Calculated properties

RhCuAl2 (P4/mmm) by PET-OMAD-S (machine-learned potential) → elastic constant C44 103.9 GPa, Poisson's ratio (Hill average) 0.317, longitudinal speed of sound in a polycrystal 5.823 km/s, transverse speed of sound in a polycrystal 3.017 km/s, elastic Debye temperature 427.6 K
MgSe<sub>2</sub> (No. 205), in the unit cell of MgTe<sub>2</sub> by DFT (PBEsol) → electron effective mass 0.62 m_e
SrZn<sub>5</sub> (No. 191) by PET-OMAD-S (machine-learned potential) → formation energy -0.2 eV/atom
otavite (CdCO3) (R-3c) by DFT (PBEsol) → lattice constant a 4.960 Å, lattice constant c 16.18 Å, density 4.984 g/cm³, mean distance to the nearest neighbour 1.495 Å, mean distance from Cd to its 6 nearest neighbours 2.296 Å [expt.: a = 4.92, c = 16.295 Å (powder XRD), density 4.96 g/cm³ (otavite, calcite type, specific gravity)]
TaReMoP<sub>3</sub> (No. 174) by DFT (r2SCAN) (remark: doubtful) → electron-phonon coupling constant λ 0.336
L10 NbIr by MACE-MPA-0 (machine-learned potential) → elastic constant C44 100.4 GPa, Poisson's ratio (Hill average) 0.317, longitudinal speed of sound in a polycrystal 5.155 km/s, transverse speed of sound in a polycrystal 2.669 km/s, elastic Debye temperature 351.4 K
ZnO (No. 216), -3% biaxial strain parallel to (111) by PET-MAD-S 1.6+D3(BJ) (machine-learned potential) → volume 11 Å³/atom [expt.: unstrained ZnO (P63mc): volume 11.80 Å³/atom (diffraction)]
BaB6 (Pm-3m) by DFT (PBEsol) → volume 11 Å³/atom [expt.: volume 11.11 Å³/atom (diffraction)]
LuCuS<sub>2</sub> (No. 156), in the unit cell of ScCuS<sub>2</sub> by DFT (r2SCAN) → calculated smallest direct gap 2.369 eV
cubic perovskite KZnF<sub>3</sub>, pressure: 3 GPa by PBE0@PBE → calculated band gap 7.3 eV
Li2CN2 (I4/mmm), +5.4% shear strain between [100] and [001] by HSE06@PBE → calculated band gap 4.9 eV
Ta<sub>3</sub>Al (No. 194) by EAM (force field) → volume 18 Å³/atom